Computed values

formula & symmetry & case & method & remark & result & lab value \\
\hline
C₆H₄ClN₃ & Fdd2 & - & TASK & doubtful & mean electron effective mass 2.33 electron masses & - \\
K₂GeI₆ & I4/m & - & SevenNet-l3i5 (machine-learned potential) & doubtful: the cell is unstable against strain in DFT & elastic constant C44 2.12 GPa; Poisson's ratio (Hill average) 0.371; longitudinal speed of sound in a polycrystal 1.688 km/s; transverse speed of sound in a polycrystal 0.764 km/s; elastic Debye temperature 74.09 K & - \\
rutile titania & - & - & RPA@r2SCAN & - & formation energy -3.2 eV per atom & formation enthalpy = -943.9 kJ/mol (298 K, CODATA review of thermochemical data) \\
Nb₂MoWS₆Se₂ & P1 & -2% biaxial strain in the (001) plane & rev-vdW-DF2 & - & density of states within about 0.4 eV of the Fermi level 0.509 states/eV per atom; energy relative to the unstrained cell 7.156 meV/atom; mean in-plane stress, positive in tension -2.927 GPa & - \\
GaAl₄BAs₆ & P3m1 & - & DFT-PBEsol & - & elastic Debye temperature 380.7 K & - \\
Ni6CuAu & P2/m & - & PBEsol+SOC & - & net magnetic moment 0.4 μB per atom & - \\
InSb₃S₂Te₄ & Pm & +2% biaxial strain in the (001) plane & rev-vdW-DF2 & doubtful: the gap is so narrow that the bands may be crossed or inverted & computed band gap 0.1 eV & - \\
PtCuPTe₂ & Cmc2₁ & -1% biaxial strain in the (100) plane & DFT-r2SCAN & - & volume 21 Å³ per atom & - \\
C6H10N4O & P-1 & at 1 GPa & EV93 & - & computed band gap 4.0 eV & - \\
Sr3TiFe2O9 & P4/mmm & +1.6% uniaxial strain along [110] & DFT-r2SCAN & doubtful: two programs disagree under PBEsol & reflectance at 589 nm 34.91 %; extinction coefficient at 589 nm 1.679 & - \\
LuGaB2O6 & R-3 & - & DFT-HSE06 & doubtful: it includes the strain energy of another functional's geometry & formation energy -2.8 eV per atom & - \\
GeHfO₃ & Pm3̄m & at 3 GPa & DFT-HSE06 & - & volume 13 Å³ per atom & - \\
GaAl3BN5 & R3m & - & DFT-HSE06 & - & density 3.965 g/cm³; mean distance to the nearest neighbour 1.792 Å; lattice constant a 3.016 Å; lattice constant c 36.93 Å; mean distance from the Ga site to its 4 nearest neighbours 1.905 Å & - \\
ScNbRuIn & P4mm & - & SCAN & - & computed band gap 0.0 eV & - \\
B2 CoGa & Pm3̄m & +1.5% biaxial strain in the (111) plane, other dimensions held & DFT-HSE06 & - & density of states within about 0.2 eV of the Fermi level 0.280 states/eV per atom; mean Fermi velocity 3.560 10⁵ m/s; energy relative to the unstrained cell 7.225 meV/atom; mean in-plane stress, positive in tension 6.501 GPa & - \\
CoCrRhSe₄ & Cm & - & PET-OMat-S (machine-learned potential) & - & volume 18 Å³ per atom & - \\
Ti₇W₆O₃₀ & P3 & - & DFT-PBEsol & - & density of states within about 0.4 eV of the Fermi level 0.268 states/eV per atom & - \\
FePt₂Cd & P4/mmm & - & PET-OMat-S (machine-learned potential) & - & formation energy -0.3 eV per atom & - \\
As2S2Se & R-3m & - & PET-OMat-S+D3(BJ) (machine-learned potential) & - & shear modulus (Hill average) 17.72 GPa; Young's modulus (Hill average) 44.93 GPa; elastic constant C11 80.69 GPa; elastic constant C12 33.11 GPa; elastic constant C13 17.89 GPa; elastic constant C33 31.12 GPa & - \\
barium digermanide (BaGe₂) & P6/mmm & - & HSEsol & - & density of states within about 0.2 eV of the Fermi level 0.422 states/eV per atom; mean Fermi velocity 7.166 10⁵ m/s; energy relative to the I41/amd structure 48.65 meV/atom & - \\
Fe₃Co₄Ge & P4/mmm & - & PET-OMat-S (machine-learned potential) & - & formation energy -0.1 eV per atom & - \\
CaIrO3-type iron sesquioxide & - & +2.4% biaxial strain in the (010) plane & PET-OMat-S (machine-learned potential) & - & volume 10 Å³ per atom & unstrained Fe2O3 (R-3c): volume = 10.09 Å³/atom (diffraction) \\
Sr₂CdZnO₂Te₂ & P3m1 & - & DFT-r2SCAN & - & mean electron effective mass 0.23 electron masses & - \\
wurtzite aluminium nitride & - & - & DFT-HSE06 & - & volume 10 Å³ per atom & volume = 10.43 Å³/atom (diffraction) \\